Simulation summary

PET-OMAD-S (machine-learned potential) predicts that tetragonal BaO2 [I4/mmm] (remark: without LO-TO splitting) has a highest-frequency Γ mode without LO–TO splitting of 885 cm^-1. In the lab, it shows a highest zone-centre phonon of 843 cm⁻¹ (powder, Raman). GGA-PBEsol predicts that matlockite-type BaFCl [P4/nmm] (at 3 GPa) (remark: without LO-TO splitting) has a highest-frequency Γ mode without LO–TO splitting of 303 cm^-1. GGA-PBEsol gives MgAgSb [#216] (remark: without LO-TO splitting) a highest-frequency Γ mode without LO–TO splitting of 180 cm^-1. GGA-PBEsol predicts that AuCu3-type ScGa$_{3}$ ((111) in-plane biaxial strain of -2.25%, no out-of-plane cell relaxation) (remark: without LO-TO splitting) has a highest-frequency Γ mode without LO–TO splitting of 281 cm^-1. EAM (force field) predicts that B2 CoAl (remark: without LO-TO splitting) has a highest-frequency Γ mode without LO–TO splitting of 293 cm^-1. PET-MAD-S 1.6 (machine-learned potential) predicts that tetragonal rutile SnO$_{2}$ (-0.5% strain applied along the [001] axis) (remark: without LO-TO splitting) has a highest-frequency Γ mode without LO–TO splitting of 760 cm^-1. As measured, unstrained SnO2 (P42/mnm) has a highest zone-centre phonon of 781 cm⁻¹ (Raman). GGA-PBEsol predicts that AlBN$_{2}$ [#160] (+1% strain applied along the [0001] axis) (remark: without LO-TO splitting) has a highest-frequency Γ mode without LO–TO splitting of 1002 cm^-1. GGA-PBEsol gives HfMoSi [#156] (remark: without LO-TO splitting) a highest-frequency Γ mode without LO–TO splitting of 426 cm^-1.